vdW-DF-cx predicts that orthorhombic AgIn5 [Cmmm] has a density of states within about 0.2 eV of the Fermi level of 0.432 states/eV per atom.

DFT-PBEsol predicts that rhombohedral LiBaCa3B3N6 [R-3m] has a formation energy of -1.21 eV per atom.

DFT-PBEsol predicts that tetragonal YRh2P2 [P4/nmm] has a formation energy of -1.18 eV per atom.

DFT-r2SCAN gives WTeO6 [Cmmm] (+1.6% biaxial strain in the (100) plane, other dimensions held) (remark: doubtful) a hole mass (harmonic mean over directions) of 1.682 m_e.

MACE-MPA-0 (machine-learned potential) gives Au2Pt7 [P-31m] an elastic constant C44 of 36.21 GPa, a Poisson's ratio (Hill average) of 0.403, a longitudinal speed of sound in a polycrystal of 3.729 km/s, a transverse speed of sound in a polycrystal of 1.504 km/s and an elastic Debye temperature of 200.7 K.

DFT-HSE06 predicts that rhombohedral BSe [R-3m] (remark: doubtful: it includes the strain energy of another functional's geometry) has a formation energy of -0.22 eV per atom.

BEEF-vdW predicts that monoclinic Mn3Pd7 [C2/m] (moments aligned ferromagnetically) has a density of states within about 0.4 eV of the Fermi level of 0.724 states/eV per atom, a spin polarisation near the Fermi level of 9.25 % and a largest spin moment on one atom of 3.969 μB.

rev-vdW-DF2 predicts that rhombohedral graphite (C) [R-3m] (+1.5% uniaxial strain along [11-20]) has an energy relative to the unstrained cell of 6.009 meV/atom and a uniaxial stress, positive in tension of 14.70 GPa.

DD-r²SCANH predicts that V2MoO8 [Cmm2] (-1.5% uniaxial strain along [100]) has a computed band gap of 2.37 eV.

PBEsol+DMFT gives monoclinic Ba2Mo3O8 [C2/m] a largest lasting moment of a d shell in the paramagnet of 2.579 μB and a largest instantaneous moment of a d shell of 2.806 μB.

revTPSS gives BaIn2O4 [P21/m] (-0.8% biaxial strain in the (100) plane) a computed band gap of 2.36 eV. Experimentally, unstrained BaIn2O4 (monoclinic, P21/c) has a band gap of 2.8 eV (powder, diffuse reflectance).

DFT-PBEsol predicts that monoclinic Ni3Co2 [C2/c] has a bulk modulus of 237 GPa.

r²SCAN+D3(BJ) gives orthorhombic S [Pnnm] (biaxial ε∥ = +1.6%, (010) plane) a volume of 26.2 Å³ per atom. In experiments on unstrained S (Pnnm), the volume is 26.05 Å³/atom (diffraction).

PBEsol+SOC gives tetragonal MgPdRuGe2 [I-4m2] a density of states within about 0.2 eV of the Fermi level of 0.451 states/eV per atom.

TASK gives rhombohedral GeBi2Te4 [R-3m] (-1.2% axial strain in the [11-20] direction) a hole mass (harmonic mean over directions) of 0.177 m_e.

DFT-PBEsol predicts that Heusler NbCo2Al [Fm-3m] has a density of states within about 0.2 eV of the Fermi level of 0.391 states/eV per atom, a mean Fermi velocity of 2.923 10⁵ m/s, a spin polarisation near the Fermi level of 40.05 % and a largest spin moment on one atom of 1.030 μB. In the lab, it shows an ordered moment of 0.67 μB (for Co).

DFT-r2SCAN gives a nanosheet of PbFI (+2% in-plane uniaxial strain perpendicular to the shortest lattice vector) an energy relative to the unstrained cell of 1.345 meV/atom and a uniaxial stress, positive in tension of 0.910 N/m.

DFT-r2SCAN predicts that orthorhombic RuCo2PdNi4 [Pmmm] has a net magnetic moment of 1.09 μB per atom.

r²SCAN0 gives orthorhombic BaCaSnO4 [Cmc2_1] (at the lattice parameters of BaSrSnO4) a computed smallest direct gap of 5.380 eV.

DFT-PBEsol gives Pb5CdSn2Te8 [Cm] a formation energy of -0.32 eV per atom.

rev-vdW-DF2 predicts that trigonal TiMo2S6 [P-31m] has a density of states within about 0.2 eV of the Fermi level of 0.503 states/eV per atom.

DFT-r2SCAN predicts that orthorhombic NbRuCoPt [Pmmm] (biaxial ε∥ = +3%, (001) plane) has a lattice constant a of 3.854 Å, a lattice constant b of 3.885 Å, a lattice constant c of 3.858 Å, a density of 12.88 g/cm³, a mean distance to the nearest neighbour of 2.727 Å and a shortest distance from Nb to its first shell of neighbours of 2.727 Å.

PET-OMat-S (machine-learned potential) gives tetragonal K2AgBr7 [I4/mmm] a lowest optical phonon at the zone centre (negative if imaginary) of -32.41 cm⁻¹.

HSE06+D3 predicts that orthorhombic CSe2 [Pbcn] has a computed smallest direct gap of 3.162 eV and a hole mass (harmonic mean over directions) of 0.953 m_e.